Computed values

When SrNb3O6 in P-62m is calculated with DFT (r2SCAN), the width of the transparency window above the lowest plasmon is 0.00 eV, the energy width of the hyperbolic regime is 0.35 eV, the metric chroma (C*) is 9, the L* is 55, the CIELAB red–green component is -2 and the b* value is -9. We ran DFT (r2SCAN) on rhombohedral CoNi3P12 in R-3 and found that its energy width of the hyperbolic regime is 0.00 eV, its metric chroma (C*) is 4, its L* is 76, its CIELAB red–green component is -3, its b* value is -2 and its solar-weighted absorptance of a planar surface is 53 %. We ran r²SCAN+rVV10 on monoclinic Ni2TiTe2 in C2/m and found that its V/N is 20 Å³/atom. We ran DFT (r2SCAN) on hexagonal Na2Cu2MgTe3 in P6_3mc and found that its ρ is 4.64 g cm⁻³, its energy relative to competing phases is 25 meV/atom and its cohesive energy Ec is 3.02 eV/atom. We ran DFT (r2SCAN) on rhombohedral ScAlCO in R-3m and found that its magnetic moment per atom is 0.0 μB per atom. When orthorhombic LiBaBr3 in Ama2 is calculated with r²SCAN+rVV10, the ε(0) is 9. We ran DFT (r2SCAN) on cubic Ti4ON3 in Pm-3m and found that its formation energy from the elements is -2.1 eV/atom. When orthorhombic SrHgS2 in Pnnm (temperature: 300) is calculated with Boltzmann equation in PET-MAD (on a structure that the potential relaxed and DFT didn't), the cutoff MFP giving half of the total lattice thermal conductivity at 300 K by the BTE with a machine-learned force field is 53.7 nm. When monoclinic K3P4F3 in P2/m is calculated with r²SCAN+rVV10, the computed energy gap is 0.8 eV. When triclinic CsWO3F in P1 is calculated with DFT (r2SCAN), the computed minimum vertical gap between the valence and conduction bands is 2.92 eV. When orthorhombic NaMg2Pd2Pt in Cmmm is calculated with DFT (r2SCAN), the V/N is 19 Å³/atom. When rhombohedral NaTa(BO3)2 in R-3c (temperature: 300) is calculated with DFT (r2SCAN), the r2SCAN BTE lattice thermal conductivity along c at 300 K is 2.21 W/(m K). When LiMgPd2 in P4/mmm is calculated with DFT (PBEsol), the smallest principal value of the phonon-limited resistivity tensor at 300 K is 2.86 micro-ohm cm, the resistivity anisotropy ρ_max/ρ_min is 1.02, the electron-phonon resistivity at 77 K in the Ziman approximation is 0.48 micro-ohm cm, the temperature coefficient of the phonon-limited resistivity at 300 K is 0.37 % per K, the Drude relaxation time at 300 K is 40.5 fs and the plasma frequency (PBEsol) is 6.45 eV. When Ba2Mg4Cu11 in P-3m1 is calculated with DFT (PBEsol), the V/N is 20 Å³/atom. When Sc4MgCo6Ge6 in Im-3m is calculated with DFT (r2SCAN) (remark: the magnetic order is undecided), the magnetic moment per atom is 0.1 μB per atom. When trigonal Hg3SiS2F6 in P-3m1 is calculated with vdW-DF-cx, the magnetic moment per atom is 0.0 μB per atom. We ran DFT (PBEsol) on cubic BaSb3Te4 in Pm-3m (wavelength: 633, thickness: 10) and found that its CIELAB red–green component is 0.00, its b* value is 5, its metric chroma (C*) is 5, its solar-weighted absorptance of a planar surface is 15 %, its T_vis (daylight, 10 nm thick film) is 43 % and its energy width of the hyperbolic regime is 0.00 eV. When tetragonal LiOH in P4/nmm is calculated with r²SCAN+D4, the ρ is 1.54 g cm⁻³ and the energy relative to competing phases is -72 meV/atom. In the lab, it shows a density of 1.46 g/cm³ (293 K). When monoclinic TlSnCl3 in Cc is calculated with r²SCAN+rVV10, the magnetic moment per atom is 0.0 μB per atom. We ran DFT (r2SCAN) on orthorhombic NbRhB in Pnma and found that its energy width of the hyperbolic regime is 0.00 eV, its metric chroma (C*) is 4, its L* is 80, its CIELAB red–green component is 0.00, its b* value is 4 and its minimum plasma energy over polarizations is 3.20 eV. We ran r²SCAN+rVV10 on Lu3Br8 in P-3m1 and found that its formation energy from the elements is -1.9 eV/atom. We ran rev-vdW-DF2 on rhombohedral Mg2P2Se6 in R-3 and found that its ρ is 4.06 g cm⁻³ and its energy relative to competing phases is -63 meV/atom. We ran r²SCAN+rVV10 on tetragonal PdP4S5 in P4_2/mnm (remark: without LO-TO splitting) and found that its highest phonon wavenumber at q = 0 (without LO–TO splitting) is 500 1/cm. When Tl2CaO4 in Cmcm is calculated with DFT (r2SCAN), the formation energy from the elements is -1.5 eV/atom. We ran r²SCAN+rVV10 on triclinic PtSc6Br10 in P-1 and found that its computed EP at the smallest direct gap is 0.09 eV. When β-Li3Sb is calculated with DFT (r2SCAN) (remark: without LO-TO splitting), the highest phonon wavenumber at q = 0 (without LO–TO splitting) is 337 1/cm. When orthorhombic RbSn2F5 in Imm2 is calculated with hybrid DFT (HSE06), the computed minimum vertical gap between the valence and conduction bands is 4.51 eV. We ran r²SCAN+rVV10 on tetragonal TiNbIn in I4mm and found that its ρ is 7.57 g cm⁻³, its cohesive energy Ec is 4.88 eV/atom and its electronic DOS g(EF) is 0.754 per eV per atom. We ran rev-vdW-DF2 on tetragonal SrN2 in I4/mmm and found that its ρ is 4.26 g cm⁻³, its energy relative to competing phases is 8 meV/atom and its electronic DOS g(EF) is 0.50 per eV per atom. We ran r²SCAN+D4 on tetragonal GeS2 in I-42d and found that its V/N is 24 Å³/atom. In experiments on it, the volume is 22.88 Å³/atom (diffraction). We ran DFT (r2SCAN) on ZrSi2-type LuGe2 and found that its energy width of the hyperbolic regime is 0.00 eV, its metric chroma (C*) is 6, its L* is 78, its CIELAB red–green component is 4, its b* value is 4 and its minimum plasma energy over polarizations is 3.95 eV. We ran DFT (PBEsol) on hexagonal MoP in P6_3/mmc and found that its formation energy from the elements is -0.7 eV/atom.